Q: What does DFT-r2SCAN give for Na2O (sodium monoxide) [Pn-3m, no. 224]?
A: The average volume per atom is 20.7 Å³/atom.
Experimentally, Na2O (Fm-3m) has a volume of 14.25 Å³/atom (diffraction).

Q: What does DFT-PBEsol give for wurtzite CdS [P63mc] (+2.4% biaxial strain in the (11-20) plane, other dimensions held) (remark: without LO-TO splitting)?
A: The highest optical phonon frequency at Γ is 275 cm⁻¹.
Experiment gives CdS (F-43m) a highest zone-centre phonon of 246 cm⁻¹ (film, 4.1 nm, 100 K, in situ resonant Raman).

Task: estimate the rev-vdW-DF2 result for TiPbCSn [P3m1, no. 156].
Answer: mass density 7.668 g/cc, ⟨dNN⟩ 2.413 Å, a-axis lattice constant 3.433 Å, c-axis lattice parameter 16.38 Å and Ti-site bond distance averaged over the first neighbor shell 2.953 Å

Task: estimate the DFT-PBEsol result for beta-LiPb [Pm-3m] (remark: doubtful).
Answer: ΔE vs. P-6m2 order -68.39 meV/atom

Q: What does DFT-PBE give for AuGaSe2 [P3m1] (at 3 GPa)?
A: The a-axis lattice constant is 4.190 Å, the mass density is 6.986 g/cc, the ⟨dNN⟩ is 2.474 Å, the minimum first-shell coordination distance d_min of Au is 2.489 Å, the maximum first-shell bond length around gold is 2.489 Å and the relative change in volume ΔV/V0 is -5.920 %.

Q: What does vdW-DF2 give for Mg3Zn5O8 [Cm, no. 8]?
A: The average volume per atom is 13.5 Å³/atom.

Task: estimate the EAM (force field) result for Ti3MoCo2 [Fmm2, no. 42] (remark: doubtful: it relaxed to a cell whose proportions differ from the given one's by over 8%).
Answer: lowest Γ-point phonon frequency excluding acoustic modes (imaginary reported as negative) 121.2 cm⁻¹

Q: What does DFT-HSE06 give for LaTaO4 (lanthanum orthotantalate) [Cmmm, no. 65] (using the YTaO4 cell parameters)?
A: The calculated electronic band gap is 3.89 eV.